formula; symmetry; case; functional; result; lab value
AgCu3I4(110); Pmn21; -; DFT (r2SCAN); E_surf 0.12 J/m2; -
MoO3; I23; -; r²SCAN, harmonic; "min. optical phonon freq. at Γ (DFT-r2SCAN, neg. if imag.) 76 cm-1; r2SCAN frequency of the highest-lying Γ phonon before the LO-TO correction 1004 cm-1; DFT (r2SCAN) frequency of the lowest-lying period-doubling lattice mode (imaginary taken as negative) 83 cm-1; largest-magnitude imaginary frequency in the r2SCAN phonon spectrum (shown as negative, 0 if none) 0 cm-1; phonon cutoff frequency from r2SCAN 1027 cm-1; mean vibrational frequency from the r²SCAN functional 410 cm-1"; MoO3 (orthorhombic alpha, Pnma): highest zone-centre phonon = 996 cm⁻¹ (300 K, micro-Raman)
MnNb17O18; Pmmm; -; DFT (r2SCAN); E_form -2.19 eV atom⁻¹; -
CuReO4; Cmcm; -; r²SCAN+U; magnetic moment per atom 0.00 μ_B/atom; -
RuOs; Pmma; -; DFT-PBEsol; "volumetric mass density 17.79 g/cm^3; energy relative to competing phases -2 meV per atom; density of states at the Fermi energy 0.63 per eV per atom"; -
Zn4In8Se15S; R3m; -; DFT (r2SCAN); "hydrogenic donor binding energy 4.9 meV; effective donor Bohr radius aD 97.9 Å; ε_static (point-charge screening) 15.0"; -
Li2CuI3; Cmc21; -; r²SCAN+rVV10; bulk modulus K 23 GPa; -
SrRhGa4; Pmma; (001) surface; DFT (r2SCAN); E_vac − EF 2.88 eV; -
GdAg9Au17; Cm; -; DFT (r2SCAN); "shear modulus 24 GPa; Young's modulus (Y) 68 GPa"; -
Zr8Al5N4; P63/m; -; DFT (r2SCAN); magnetic moment per atom 0.00 μ_B/atom; -
KTi4O6; P21/m; -; DFT (r2SCAN); E_form -2.85 eV atom⁻¹; -
Sn9Te8; P4/m; -; r²SCAN+rVV10; magnetic moment per atom 0.00 μ_B/atom; -